Computed values

Calculations on Mn5O8 (#166) with r2SCAN+U yield a saturation magnetization of 1.59 T and an energy advantage of parallel spin alignment over the best alternative arrangement of 2.8 meV per magnetic atom.
With r²SCAN, we obtain for Co4Fe3Cr (#166) a heat of formation of -0.1 eV/atom.
With r²SCAN, we obtain for Mn3WN4 (Pmn21) an atomic volume of 13 Å³/atom.
With r2SCAN+rVV10, we obtain for VS3 (#11) a density of 3.43 g/cm^3, an energy relative to competing phases of 23 meV atom⁻¹ and a cohesive energy per atom of 4.33 eV/atom.
With PBEsol, we obtain for MnCaF4 (#14) a largest local moment of 4.05 μB, a saturation magnetization of 0.00 T and an energy advantage of parallel spin alignment over the best alternative arrangement of -24 meV per magnetic atom.
With r2SCAN+rVV10, we obtain for GaZn4Pt5Ba6K2CsC12 (#187) a heat of formation of -0.4 eV/atom.
Calculations on AlInN2 (#33) with r²SCAN yield a density of 5.54 g/cm^3, an energy relative to competing phases of 14 meV atom⁻¹ and a cohesive energy per atom of 4.74 eV/atom.
With r²SCAN, we obtain for Zn2Cd2PSeSBr (#4) an atomic volume of 25 Å³/atom.
Calculations on SrGe4O9 (#150) with HSE06 yield a calculated direct gap E_g^dir of 5.22 eV, a density of 4.84 g/cm^3 and an energy relative to competing phases of -18 meV atom⁻¹.
With r2SCAN+U+rVV10, we obtain for black dioptase (CuSiO3) a density of 2.99 g/cm^3 and an energy relative to competing phases of 62 meV atom⁻¹.
Calculations on the (023) surface of BiMnSbS4 (Cmc21) with r2SCAN+rVV10 (remark: may be polar) yield a γ_surf of 0.5 J m⁻².
With r²SCAN, we obtain for the (0001) surface of Ba2Gd5Sb3Te4 (R-3m) a γ_surf of 0.7 J m⁻².
As measured, GaO2H (Pnma) has a band gap of 4.9 eV (nanostructure, UV-vis absorption). Calculations on GaO2H (#186) with G0W0 with spin-orbit coupling yield a calculated band gap of 6.4 eV.
With r2SCAN+rVV10, we obtain for Ir4Si3As2Te3(001) (#2) a γ_surf of 1.6 J m⁻².
With r²SCAN, we obtain for Zr3Sc3Bi2N4 (#58) a magnetic moment of 0.0 μB per atom.
Calculations on NbF4 (I4/mmm) with r2SCAN+rVV10 yield a shear elastic modulus of 39 GPa and a Young's modulus of elasticity of 95 GPa.